{"compound": "monoclinic CdAlS2Cl", "space_group": "P2/m", "system": "at p = 3 GPa", "method": "LDA", "calculated VBM–CBM gap [eV]": 1.35}
{"compound": "rhombohedral BiSbS3", "space_group": "R3m", "method": "r2SCAN+D4", "calculated VBM–CBM gap [eV]": 0.82}
{"compound": "antifluorite Li2Te", "space_group": "Fm-3m", "system": "-4.5% [001] uniaxial strain", "method": "GW (G0W0 from PBE)", "calculated VBM–CBM gap [eV]": 3.47}
{"compound": "tetragonal SrMgOsO4", "space_group": "I4mm", "method": "HSE06", "calculated VBM–CBM gap [eV]": 0.00}
{"compound": "hexagonal InTe", "space_group": "P63/mmc", "method": "r2SCAN+rVV10", "calculated VBM–CBM gap [eV]": 0.66, "lab value": "InTe (P63/mmc): band gap = 1.8 eV (film, 2 layers, scanning tunnelling spectroscopy)"}
{"compound": "trigonal Cd2ZnS3", "space_group": "P3m1", "method": "PBE0@PBE", "calculated VBM–CBM gap [eV]": 2.85}
{"compound": "GeSn2N4", "space_group": "P21/m", "method": "HSE06", "calculated VBM–CBM gap [eV]": 1.65}
{"compound": "cubic TiTaRu4", "space_group": "F-43m", "system": "in the TiTaNi4 lattice", "method": "PBE", "calculated VBM–CBM gap [eV]": 0.00}
{"compound": "monoclinic Ag2Sb8O21", "space_group": "C2/m", "method": "LAK", "calculated VBM–CBM gap [eV]": 0.00}
{"compound": "monoclinic SnO2", "space_group": "C2/c", "method": "LDA", "calculated VBM–CBM gap [eV]": 1.31, "lab value": "SnO2 (P42/mnm): band gap = 3.6 eV (300 K, optical)"}
{"compound": "rock-salt BaSe", "space_group": "Fm-3m", "system": "+2.4% biaxial strain in the (001) plane, other dimensions held", "method": "HSE06", "calculated VBM–CBM gap [eV]": 2.97, "lab value": "unstrained BaSe (Fm-3m): band gap = 3.7 eV"}
{"compound": "cubic In3Ge", "space_group": "Fm-3m", "method": "RPBE", "calculated VBM–CBM gap [eV]": 0.00}
{"compound": "WVO4", "space_group": "P21/c", "system": "no spin", "method": "vdW-DF-cx", "calculated VBM–CBM gap [eV]": 0.00}
{"compound": "tetragonal K3ZnH5", "space_group": "I4/mcm", "system": "-1.5% isotropic strain within the (001) plane", "method": "HSE06@PBE", "calculated VBM–CBM gap [eV]": 4.80}
{"compound": "monoclinic ZnWO4", "method": "PBE", "calculated VBM–CBM gap [eV]": 2.85}
{"compound": "orthorhombic ZnSiO3", "space_group": "Ibam", "system": "-1% isotropic strain within the (100) plane", "method": "PBE0@PBE", "calculated VBM–CBM gap [eV]": 6.31}
{"compound": "rhombohedral ScInN2", "space_group": "R-3m", "system": "at p = 4 GPa", "method": "GW (G0W0 from PBE)", "calculated VBM–CBM gap [eV]": 2.85}
{"compound": "tetragonal KLaRu2O6", "space_group": "P4/mmm", "system": "-1.2% [001] uniaxial strain", "method": "PBE", "calculated VBM–CBM gap [eV]": 0.00}
{"compound": "trigonal Fe5Ni", "space_group": "P-3m1", "method": "revTPSS", "calculated VBM–CBM gap [eV]": 0.00}
{"compound": "t-BaSnF4", "system": "under biaxial strain of -2.4% in the (001) plane, other dimensions fixed", "method": "HSE06", "calculated VBM–CBM gap [eV]": 4.36}
{"compound": "Pb2ZrTiO6", "space_group": "Pmm2", "method": "HSE06", "calculated VBM–CBM gap [eV]": 3.59}
{"compound": "trigonal WMoTe4", "space_group": "P-3m1", "system": "+2% axial strain along [0001] at fixed cross-section", "method": "HSE06@PBE", "calculated VBM–CBM gap [eV]": 1.15}
{"compound": "hexagonal TaNbS2Te2", "space_group": "P-6m2", "system": "-3% isotropic strain within the (0001) plane", "method": "LDA", "calculated VBM–CBM gap [eV]": 0.00}
{"compound": "InScO3", "space_group": "P3m1", "system": "on the lattice of LaScO3", "method": "PBE", "calculated VBM–CBM gap [eV]": 1.23}